How well do first-principles methods describe NiAs-type CrTe (P63/mmc)?

Bulk modulus. Calculations give 65 GPa with DFT-r2SCAN. Measurements give 45.2 GPa.

Thermal expansion at 300 K. Calculations give 16 10⁻⁶/K with DFT-r2SCAN. Measurements give -9.6 10⁻⁶/K (280 to 340 K, variable-temperature X-ray diffraction).

Net moment. Calculations give 1.969 μB/atom with revTPSS, 1.817 μB/atom with revPBE, 1.71 μB/atom with DFT-PBEsol, 1.706 μB/atom with PBEsol+SOC, 2 μB/atom with r2SCAN+rVV10, 1.717 μB/atom with DFT (LDA), 2 μB/atom with DFT-r2SCAN, 2 μB/atom with MS-PBEl, 1.861 μB/atom with LDA (VWN), 2.002 μB/atom with r2SCAN+SOC, 1.998 μB/atom with DFT-HSE06, 1.997 μB/atom with HSE03, 1.918 μB/atom with DFT-PBE and 1.953 μB/atom with RPBE. Measurements give 1.2 μB (saturation moment per atom, hexagonal pyrrhotite structure, 0 K).

Volume. Calculations give 23.19 Å³/atom with MS0, 23.71 Å³/atom with DFT-HSE06, 22.26 Å³/atom with vdW-DF-C09, 24.95 Å³/atom with LAK, 23.38 Å³/atom with r2SCAN+rVV10, 25.4 Å³/atom with BLYP, 23.2 Å³/atom with CHGNet 0.3.0 (machine-learned potential), 20.51 Å³/atom with DFT (LDA), 23.33 Å³/atom with MACE-MPA-0 (machine-learned potential), 22.86 Å³/atom with vdW-DF-cx, 20.92 Å³/atom with DFT-PBEsol, 23.75 Å³/atom with DFT-r2SCAN, 23.18 Å³/atom with DFT-PBE and 23.34 Å³/atom with SevenNet-0 (machine-learned potential). Measurements give 21.31 Å³/atom (diffraction).

Lattice constant a. Calculations give 4.117 Å with DFT-PBE, 4.127 Å with DFT-r2SCAN and 4.037 Å with DFT-PBEsol. In the lab it is 3.989 Å (NiAs type), 3.978 Å (NiAs type, 298 K), 3.98 Å (NiAs type (B8)) and 3.981 Å.

Resistivity at 300 K. Calculations give 34 μΩ cm with DFT-PBEsol. Measurements give 500 μΩ cm (B8_1 (NiAs type), 298 K).